simmonsite Na2LiAlF6: calculated and measured properties

### Volume
| source | value | notes |
|---|---|---|
| r2SCAN+rVV10 | 10.18 Å³/atom | calculated |
| AFQMC on the volume (with the RPA's size correction and r2SCAN's curve) | 10.39 Å³/atom | calculated |
| PBE0 | 10.57 Å³/atom | calculated |
| PBE | 11.02 Å³/atom | calculated |
| r2SCAN | 10.34 Å³/atom | calculated |
| the RPA on the volume (on PBEsol's orbitals) | 10.47 Å³/atom | calculated |
| measured | 10.63 Å³/atom | 293 K, diffraction |
| measured | 10.65 Å³/atom | diffraction |